DFT results

Task: estimate the rSCAN result for ordered NaBr0.5Cl0.5 in P4/mmm.
Answer: average volume per atom 24.1 Å³/atom

Task: estimate the DFT (PBE) result for Nb3W3Al2 in R32.
Answer: average volume per atom 16.5 Å³/atom

Task: estimate the DFT (PBE) result for ordered In0.5Al0.5P in P-4m2 (-1.6% uniaxial strain along [110]).
Answer: average volume per atom 23.3 Å³/atom

Task: estimate the PET-OMat-S (machine-learned potential) result for Ruddlesden-Popper barium orthostannate in I4/mmm (-0.8% uniaxial strain along [001]).
Answer: average volume per atom 17.1 Å³/atom
Experiment gives unstrained Ba2SnO4 (I4/mmm) a volume of 16.17 Å³/atom (diffraction).

Q: What does LAK give for NbTiMo2 in Fm-3m?
A: The average volume per atom is 17.0 Å³/atom.

Q: What does r2SCAN meta-GGA give for Nb2CSn MAX phase in P63/mmc?
A: The average volume per atom is 15.9 Å³/atom.

Task: estimate the PET-MAD-S 1.6 (machine-learned potential) result for NbTi3N4 in P4/mmm.
Answer: average volume per atom 9.9 Å³/atom

Q: What does DFT (PBEsol) give for CuAl3 in I4/mmm?
A: The average volume per atom is 14.8 Å³/atom.

Task: estimate the DFT (PBEsol) result for B3 zinc oxide (-0.75% biaxial strain in the (001) plane).
Answer: average volume per atom 11.8 Å³/atom
Experiment gives unstrained ZnO (P63mc) a volume of 11.90 Å³/atom (293 K, diffraction).

Q: What does DFT (PBE) give for ZrVC in R3m?
A: The average volume per atom is 14.0 Å³/atom.

Q: What does DFT (PBE) give for MgZnO2 in R-3m?
A: The average volume per atom is 10.0 Å³/atom.

Task: estimate the DFT (PBEsol) result for LaRuSi3 in I4mm.
Answer: average volume per atom 17.7 Å³/atom

Q: What does DFT (PBEsol) give for luzonite Cu3AsS4?
A: The average volume per atom is 17.8 Å³/atom.
As measured, Cu3AsS4 (Pmn21) has a volume of 18.27 Å³/atom (diffraction).

Task: estimate the DFT (PBEsol) result for Nb2CSi in P-6m2.
Answer: average volume per atom 13.6 Å³/atom

Task: estimate the DFT (PBE) result for InAl2N3 in P3m1.
Answer: average volume per atom 12.4 Å³/atom

Q: What does r2SCAN meta-GGA give for antifluorite rubidium sulfide in Fm-3m (+2.25% uniaxial strain along [001])?
A: The average volume per atom is 39.5 Å³/atom.
Experimentally, unstrained Rb2S (Fm-3m) has a volume of 37.31 Å³/atom (diffraction).

Task: estimate the MEAM (force field) result for γ-CuTi-type ZrAg (at 9 GPa).
Answer: average volume per atom 18.5 Å³/atom
As measured, ZrAg (P4/nmm) at ambient pressure has a volume of 19.85 Å³/atom (diffraction).

Task: estimate the PW91 result for AlB2-type hafnium diboride.
Answer: average volume per atom 10.0 Å³/atom
Measurements on it find a volume of 9.90 Å³/atom (diffraction).

Q: What does PET-OMat-S+D3(BJ) (machine-learned potential) give for KYS2 in R-3m?
A: The average volume per atom is 25.1 Å³/atom.
As measured, KYS2 (R-3m) has a volume of 25.54 Å³/atom (293 K, diffraction).

Q: What does DFT (PBE) give for hcp technetium?
A: The average volume per atom is 14.3 Å³/atom.
As measured, Tc (P63/mmc) has a volume of 14.30 Å³/atom (diffraction).

Q: What does DFT (PBEsol) give for Zn4Se3O in P-43m?
A: The average volume per atom is 19.3 Å³/atom.

Q: What does DFT (PBEsol) give for α-magnesium (+1% biaxial strain in the (0001) plane)?
A: The average volume per atom is 22.9 Å³/atom.
As measured, unstrained Mg (P63/mmc) has a volume of 23.24 Å³/atom (diffraction).

Q: What does PET-OMat-S (machine-learned potential) give for ordered Sc0.5Al0.5N in R-3m?
A: The average volume per atom is 10.0 Å³/atom.

Q: What does DFT (PBE) give for TaAl in Pm-3m?
A: The average volume per atom is 16.7 Å³/atom.